First-principles data

* niobium carbide (Pm-3m): SevenNet-0 (machine-learned potential) volume 13.8 Å³ per atom [measured: NbC (Fm-3m): volume 11.16 Å³/atom (diffraction)]
* rocksalt strontium selenide: r²SCAN volume 30.9 Å³ per atom [measured: volume 30.23 Å³/atom (diffraction)]
* ordered Ge0.25Si0.75 (R-3), +1% uniaxial strain along [0001]: Tersoff (force field) volume 19.0 Å³ per atom
* SnSi6C (P-42m): SCAN+rVV10 volume 18.5 Å³ per atom
* In2BiSbS2 (Cm): rVV10 volume 30.5 Å³ per atom
* HgInNO (Pmc21): MACE-MPA-0 (machine-learned potential) volume 17.3 Å³ per atom
* Y4PNS2 (P2/m): BEEF-vdW volume 20.1 Å³ per atom
* wurtzite beryllium oxide (P63mc): r²SCAN+rVV10 volume 6.8 Å³ per atom [measured: volume 6.90 Å³/atom (diffraction)]
* Tl2CdZnF6 (P4/mmm): r²SCAN volume 15.6 Å³ per atom
* zincblende Si0.5Ge0.5, +1.2% biaxial strain in the (111) plane: PET-OMAD-S (machine-learned potential) volume 21.6 Å³ per atom
* Cd6SSe5 (P3m1): PET-OMat-S (machine-learned potential) volume 29.3 Å³ per atom
* LiCdPTe4 (I-4), -1.6% uniaxial strain along [110]: PBEsol volume 32.1 Å³ per atom
* SrCaNCl (R3m): mBEEF volume 21.5 Å³ per atom
* ordered Sn0.5Ge0.25Si0.25 (P3m1): PET-MAD-S 1.6 (machine-learned potential) volume 28.2 Å³ per atom
* LiGaS2 (P-4m2): PBEsol volume 19.4 Å³ per atom [measured: LiGaS2 (Pna21): volume 20.01 Å³/atom (diffraction)]
* BeZnHg4TeSe5 (Cm): r²SCAN volume 26.8 Å³ per atom
* Mg2CdZnTe4 (P-4m2): rMS-RPBEl volume 33.7 Å³ per atom
* Al3P2As (Imm2): LDA volume 20.9 Å³ per atom
* Sr6S5Se (C2/m): r²SCAN volume 28.1 Å³ per atom
* ScAgSSe (R3m): r²SCAN volume 22.4 Å³ per atom
* Cu3Ag (Cmmm): PET-OMat-S (machine-learned potential) volume 13.4 Å³ per atom
* ZnAl2GeN4 (I-42m): PBEsol volume 10.9 Å³ per atom
* CuAsS (Pmn21): r²SCAN volume 17.3 Å³ per atom [measured: CuAsS (Pnma): volume 19.37 Å³/atom (diffraction)]
* MgCdZn2S4 (Amm2): PBEsol volume 22.4 Å³ per atom